Relaxed structures from a DFT study of 2H-MoSe2 (P63/mmc) with I on 1% of the Se sites (3.2×10²⁰ cm⁻³); bulk layered crystal, periodic array of neutral dopants, at the undoped r2SCAN+rVV10 lattice

They can include metastable forms, forms that only their symmetry keeps from distorting, and reference structures, such as a clean host or a free molecule. Many lattices were held, and may come from another functional.

A doped cell (1 I, 50 Mo and 99 Se atoms, net moment 0.2 μB), relaxed in r2SCAN+rVV10 on the undoped crystal's lattice:
150
Lattice="0 0 -13.0926 8.2634 -14.3126 0 -16.5267 0 0" pbc="T T T"
Se -6.61 -13.359 -11.493
Se -3.3 -13.359 -11.487
Se 0 -13.359 -11.482
Se 3.3 -13.359 -11.487
Se 6.61 -13.359 -11.493
Se -8.263 -10.495 -11.493
Se -4.954 -10.494 -11.49
Se -1.651 -10.495 -11.483
Se 1.651 -10.495 -11.483
Se 4.954 -10.494 -11.49
Se -9.918 -7.629 -11.487
Se -6.609 -7.629 -11.487
Se -3.303 -7.632 -11.483
Se 0 -7.633 -11.481
Se 3.303 -7.632 -11.483
Se -11.568 -4.77 -11.482
Se -8.263 -4.769 -11.482
Se -4.959 -4.77 -11.482
Se -1.653 -4.773 -11.483
Se 1.653 -4.773 -11.483
Se -13.218 -1.912 -11.487
Se -9.915 -1.909 -11.482
Se -6.612 -1.909 -11.482
Se -3.309 -1.912 -11.487
Se 0 -1.913 -11.49
Mo -8.263 -12.404 -9.831
Mo -4.955 -12.402 -9.832
Mo -1.652 -12.403 -9.822
Mo 1.652 -12.403 -9.822
Mo 4.955 -12.402 -9.832
Mo -9.919 -9.54 -9.832
Mo -6.608 -9.54 -9.832
Mo -3.304 -9.541 -9.823
Mo 0 -9.541 -9.82
Mo 3.304 -9.541 -9.823
Mo -11.57 -6.679 -9.822
Mo -8.263 -6.679 -9.824
Mo -4.957 -6.679 -9.822
Mo -1.652 -6.679 -9.82
Mo 1.652 -6.679 -9.82
Mo -13.222 -3.818 -9.822
Mo -9.916 -3.816 -9.82
Mo -6.611 -3.816 -9.82
Mo -3.305 -3.818 -9.822
Mo 0 -3.818 -9.823
Mo -14.874 -0.958 -9.832
Mo -11.568 -0.954 -9.824
Mo -8.263 -0.955 -9.82
Mo -4.958 -0.954 -9.824
Mo -1.653 -0.958 -9.832
Se -6.602 -13.363 -8.18
Se -3.306 -13.357 -8.165
Se 0 -13.358 -8.161
Se 3.306 -13.357 -8.165
Se 6.602 -13.363 -8.18
Se -8.263 -10.486 -8.18
Se -4.959 -10.497 -8.167
Se -1.653 -10.496 -8.161
Se 1.653 -10.496 -8.161
Se 4.959 -10.497 -8.167
Se -9.917 -7.635 -8.165
Se -6.61 -7.635 -8.165
Se -3.305 -7.634 -8.161
Se 0 -7.633 -8.159
Se 3.305 -7.634 -8.161
Se -11.569 -4.771 -8.161
Se -8.263 -4.772 -8.16
Se -4.957 -4.771 -8.161
Se -1.652 -4.771 -8.161
Se 1.652 -4.771 -8.161
Se -13.223 -1.909 -8.165
Se -9.917 -1.908 -8.16
Se -6.609 -1.908 -8.16
Se -3.304 -1.909 -8.165
Se 0 -1.907 -8.167
I -8.263 -12.404 -5.208
Se -4.916 -12.405 -4.938
Se -1.644 -12.405 -4.927
Se 1.644 -12.405 -4.927
Se 4.916 -12.405 -4.938
Se -9.937 -9.505 -4.938
Se -6.59 -9.505 -4.938
Se -3.303 -9.541 -4.926
Se 0 -9.541 -4.929
Se 3.303 -9.541 -4.926
Se -11.572 -6.671 -4.927
Se -8.263 -6.669 -4.927
Se -4.955 -6.671 -4.927
Se -1.652 -6.679 -4.929
Se 1.652 -6.679 -4.929
Se -13.216 -3.824 -4.927
Se -9.915 -3.816 -4.926
Se -6.612 -3.816 -4.926
Se -3.31 -3.824 -4.927
Se 0 -3.819 -4.926
Se -14.852 -0.99 -4.938
Se -11.56 -0.959 -4.927
Se -8.263 -0.955 -4.926
Se -4.967 -0.959 -4.927
Se -1.674 -0.99 -4.938
Mo -6.564 -13.385 -3.285
Mo -3.296 -13.36 -3.265
Mo 0 -13.361 -3.263
Mo 3.296 -13.36 -3.265
Mo 6.564 -13.385 -3.285
Mo -4.965 -10.5 -3.271
Mo -1.65 -10.497 -3.265
Mo 1.65 -10.497 -3.265
Mo 4.965 -10.5 -3.271
Mo -8.263 -10.442 -3.285
Mo -9.919 -7.624 -3.265
Mo -6.608 -7.624 -3.265
Mo -3.305 -7.631 -3.265
Mo 0 -7.633 -3.267
Mo 3.305 -7.631 -3.265
Mo -11.566 -4.77 -3.263
Mo -8.263 -4.767 -3.264
Mo -4.96 -4.77 -3.263
Mo -1.654 -4.773 -3.265
Mo 1.654 -4.773 -3.265
Mo -13.215 -1.916 -3.265
Mo -9.913 -1.91 -3.264
Mo -6.614 -1.91 -3.264
Mo -3.312 -1.916 -3.265
Mo 0 -1.901 -3.271
Se -8.263 -12.404 -1.679
Se -4.956 -12.411 -1.607
Se -1.65 -12.404 -1.601
Se 1.65 -12.404 -1.601
Se 4.956 -12.411 -1.607
Se -9.911 -9.537 -1.607
Se -6.615 -9.537 -1.607
Se -3.309 -9.544 -1.609
Se 0 -9.541 -1.604
Se 3.309 -9.544 -1.609
Se -11.571 -6.677 -1.601
Se -8.263 -6.674 -1.602
Se -4.956 -6.677 -1.601
Se -1.652 -6.68 -1.604
Se 1.652 -6.68 -1.604
Se -13.22 -3.82 -1.601
Se -9.915 -3.816 -1.601
Se -6.612 -3.816 -1.601
Se -3.306 -3.82 -1.601
Se 0 -3.813 -1.609
Se -14.868 -0.953 -1.607
Se -11.564 -0.957 -1.602
Se -8.263 -0.956 -1.601
Se -4.963 -0.957 -1.602
Se -1.659 -0.953 -1.607
